Calculated properties

1. BiTa3O9 (space group Pc): hybrid DFT (HSE06) mean atomic volume 12.9 A^3/atom
2. Ir₂BiTe₃ (space group P-3m1): r2SCAN+rVV10 mean atomic volume 24.9 A^3/atom
3. LiNi2Si (space group Fm-3m): DFT (r2SCAN) mean atomic volume 10.3 A^3/atom
4. CeLi₂P₂ (space group P-3m1): r2SCAN+rVV10 mean atomic volume 19.7 A^3/atom
5. AlAsTe₃ (space group R3m): HSEsol mean atomic volume 27.0 A^3/atom
6. Fe₁₉V₄Ti₆Si₁₁ (space group P-4): DFT (r2SCAN) mean atomic volume 11.4 A^3/atom
7. Ag6Cd3Sb4Se9S3 (space group R3): DFT (r2SCAN) mean atomic volume 27.5 A^3/atom
8. TiZn₃Ge₂N₆ (space group Pna2₁): hybrid DFT (HSE06) mean atomic volume 11.6 A^3/atom
9. MgTeO₄ (space group I-4), spin polarisation off: DFT (r2SCAN) mean atomic volume 21.9 A^3/atom
10. InO (indium monoxide) (space group R-3m): DFT-PBEsol mean atomic volume 15.3 A^3/atom
11. Lu₃B₅O₁₂ (space group Pmna): DFT (r2SCAN) mean atomic volume 9.0 A^3/atom
12. V₂PbBaO₇ (space group P2₁): r2SCAN+rVV10 mean atomic volume 15.4 A^3/atom
13. Al₂BeS₄ (space group Pnma): r2SCAN+rVV10 mean atomic volume 16.5 A^3/atom
14. Na2MgSn (space group P63/mmc): DFT (r2SCAN) mean atomic volume 27.6 A^3/atom [observed: volume = 27.85 Å³/atom (293 K, diffraction)]
15. BiZr3Te2 (space group P-62m): r2SCAN+rVV10 mean atomic volume 24.7 A^3/atom
16. Be₃IrLa₃B₂ (space group P-62m): DFT (r2SCAN) mean atomic volume 17.5 A^3/atom
17. wolframite-type gallium tantalate: hybrid DFT (HSE06) mean atomic volume 10.6 A^3/atom
18. NiZr(BO3)2 (space group R-3): r2SCAN+U mean atomic volume 9.8 A^3/atom
19. AlTe (aluminum monotelluride) (space group P6₃/mmc): r2SCAN+rVV10 mean atomic volume 31.4 A^3/atom
20. MgPtO3 (space group R3c): DFT (r2SCAN) mean atomic volume 10.5 A^3/atom
21. Ir₃Mo₂B₅ (space group Imm2): DFT (r2SCAN) mean atomic volume 10.6 A^3/atom
22. antiperovskite Mn3NiN (space group Pm-3m): DFT (r2SCAN) mean atomic volume 11.7 A^3/atom [observed: volume = 11.74 Å³/atom (diffraction)]
23. Sb₆Te₁₃ (space group P-3m1): rev-vdW-DF2 mean atomic volume 32.9 A^3/atom
24. Mo₂Si (space group P6₂22): DFT-PBEsol mean atomic volume 14.2 A^3/atom